First-principles data

Formula	Symmetry	observed	Functional	Volume [A^3/atom]
(NH4)2InCl5·H2O	Pnma	volume = 13.24 Å³/atom (diffraction)	r2SCAN+rVV10	13